Simulation summary

formula  symmetry  system  expt.  functional  volume per atom [Å³/atom]
hexagonal HfB2  -  -  volume 9.90 Å³/atom (diffraction)  DFT-HSE06  9.9
skippenite (Bi2Se2Te)  -  -  volume 29.43 Å³/atom (diffraction)  SCAN+rVV10  30.6
InB3As2Sb2  P-4m2  -  -  DFT-HSE06  19.0
Cd5S2SeTe2  I-4m2  -  -  PET-OMat-S+D3(BJ) (machine-learned potential)  29.5
LuCuSnS3  P21/m  -  -  PET-OMAD-S (machine-learned potential)  19.8
Ag2Ni5  I4/mmm  -  -  MACE-MPA-0 (machine-learned potential)  12.9
In2GaAl2P5  R3m  -  -  DFT-PBEsol  22.3
Sc2O3  Pbcn  -  Sc2O3 (Ia-3): volume 11.89 Å³/atom (296 K, diffraction)  DFT (LDA)  10.8
Li3Lu2ScPt3Pb3  Imm2  -  -  DFT-r2SCAN  18.6
CsHO  Cmc21  -  -  SevenNet-0 (machine-learned potential)  19.2
SiS2  Cc  -  SiS2 (I-42d): volume 21.34 Å³/atom (diffraction)  PET-OMAD-S (machine-learned potential)  22.9
Au2In3Ag  P-4m2  -  -  DFT-r2SCAN  22.8
TiNbGe2Si2  F222  -  -  DFT-PBEsol  14.9
Te4O4Se3S  Cm  -  -  rVV10  20.8
Nb6CN2  P-31m  -  -  optB88-vdW  13.9
Ta2C  Pnnm  -  Ta2C (P-3m1): volume 13.77 Å³/atom (293 K, diffraction)  MACE-MPA-0 (machine-learned potential)  13.9
InGaAl2N4  I-42m  -2.4% biaxial strain in the (001) plane  -  PET-OMat-S (machine-learned potential)  11.8
K2AuLiS2  C2/m  -  -  SevenNet-l3i5 (machine-learned potential)  30.3
cinnabar (HgS)  -  -  volume 23.55 Å³/atom (diffraction)  DFT-PBEsol  23.3
InS  Pnnm  +0.5% biaxial strain in the (100) plane  unstrained InS (Pnnm): volume 23.29 Å³/atom (diffraction)  PET-OMat-S (machine-learned potential)  26.6
MgIr3  Imm2  -  -  DFT-HSE06  14.2
wurtzite BP  -  +1.5% biaxial strain in the (10-10) plane  unstrained BP (F-43m): volume 11.68 Å³/atom (diffraction)  PET-OMAD-S+D3(BJ) (machine-learned potential)  11.6
NbMoS3Se  P3m1  -  -  r²SCAN+D3(BJ)  19.3
Ca4H6BrCl  C2/m  -0.75% biaxial strain in the (010) plane  -  DFT-r2SCAN  14.4
Ba2LaHfO6  C2/m  -  -  DFT-r2SCAN  16.7
NaBa4CuC2O10  I-42m  at 3 GPa  -  DFT-r2SCAN  14.0
TaZr3C2N2  Cmmm  -  -  DFT-HSE06  11.9
LaRhGe  P4/nmm  -  -  BLYP  23.4
ordered Mg0.75Zn0.25O  R-3m  -  -  PET-OMAD-S (machine-learned potential)  9.5
ordered AlP0.8As0.2  I-4  -  -  DFT-PBEsol  20.9
BePbZnCdS4  I-4  -  -  DFT-r2SCAN  22.0
In3Ga2As5  R3m  -  -  DFT-PBEsol  26.0